{"compound": "chalcopyrite InGaSb2", "method": "r²SCAN+rVV10", "bulk/shear modulus ratio": 1.81, "longitudinal sound velocity [km/s]": 3.94, "shear wave velocity [km/s]": 2.22, "mean acoustic wave velocity [km/s]": 2.47, "Θ_D [K]": 233, "minimum phonon thermal conductivity [W/(m·K)]": 0.47}
{"compound": "SrNb3Se6", "space_group": "P6_3/mcm", "method": "r²SCAN+rVV10", "bulk modulus B_0 [GPa]": 58}
{"compound": "AgSe3", "space_group": "I4/mmm", "method": "DFT-r2SCAN", "spectral extent of optical hyperbolicity [eV]": 1.09, "average imaginary part of the interband relative permittivity (800–2500 nm)": 27}
{"compound": "Rb3V2Cl9", "space_group": "P6_3/mmc", "method": "r²SCAN+U+rVV10", "spontaneous magnetization [T]": 0.13}
{"compound": "Pd8P2S", "space_group": "C2/m", "method": "DFT-r2SCAN", "reflectance at 450 nm [%]": 47, "reflectance at 550 nm [%]": 47, "reflectance at 633 nm [%]": 51, "reflectance at 650 nm [%]": 52}
{"compound": "TlAgCu2F8", "space_group": "I422", "method": "r²SCAN+U", "avg. Bader vol. (Tl) [Å^3]": 13.8, "avg. Bader vol. (Ag) [Å^3]": 17.7, "avg. Bader vol. (Cu) [Å^3]": 10.3, "avg. Bader vol. (F) [Å^3]": 12.6}
{"compound": "Y3Mn4Ge4", "space_group": "Immm", "method": "DFT-r2SCAN", "net spin moment [μB/atom]": 0.0}
{"compound": "Sr2NiCuSb2", "space_group": "P-6m2", "method": "r²SCAN+rVV10", "D(E_F) [per eV per atom]": 0.48}
{"compound": "YSc2Ni2", "space_group": "Cmc21", "method": "DFT-r2SCAN", "modulus of rigidity (G) [GPa]": 20.2, "Young modulus [GPa]": 56.1, "Poisson's ratio ν": 0.39, "mass density [g cm⁻³]": 5.01, "bulk modulus [GPa]": 82.3, "A_U": 1.4}
{"compound": "PdAu2F8", "space_group": "C2/m", "experiment": "PdAu2F8 (P21/c): volume = 14.45 Å³/atom (diffraction)", "method": "r²SCAN+rVV10", "volume [Å3/atom]": 14}
{"compound": "Sr3ZnAl4O10", "space_group": "Pca2_1", "method": "DFT-r2SCAN", "computed direct band gap [eV]": 4.36}
{"compound": "TlTc(SO4)2", "space_group": "R-3", "method": "DFT-r2SCAN", "m(Tc) [μB]": 1.23}